Within LDA+SOC, alpha-elemental tin (Fd-3m) (under uniaxial strain of +1.6% in the [001] direction) is found to have a calculated VBM–CBM gap of 0.00 eV. In experiments on unstrained Sn (Fd-3m), the band gap is 0 eV (at an unstated temperature).

Within SevenNet-l3i5 (machine-learned potential), tetragonal Ta7Ti (P4/mmm) (at the lattice parameters of TiMo7) (remark: without LO-TO splitting) is found to have a top zone-centre optical mode of 240 cm⁻¹.

V4GaSiN2 (P-6m2) was studied in GGA-PBEsol, where its minimum optical phonon frequency ω_min at the Γ point (imaginary modes negative) equals 110.1 cm⁻¹, its ab-plane electron-phonon resistivity at room temperature equals 32.66 micro-ohm cm, its ρ_c (phonon-limited, 300 K) equals 165.9 micro-ohm cm, its total EPC strength λ equals 0.788 and its mean free path l_e of conduction electrons at room temperature equals 2.034 nm.

rhombohedral InTl2LuCl6 (R3) was studied in GGA-PBEsol, where its minimum optical phonon frequency ω_min at the Γ point (imaginary modes negative) equals 32.08 cm⁻¹, its average ε_∞ equals 3.730, its long-wavelength refractive index n_∞ averaged over polarisation directions equals 1.931 and its double refraction (n_e − n_o) equals -0.041.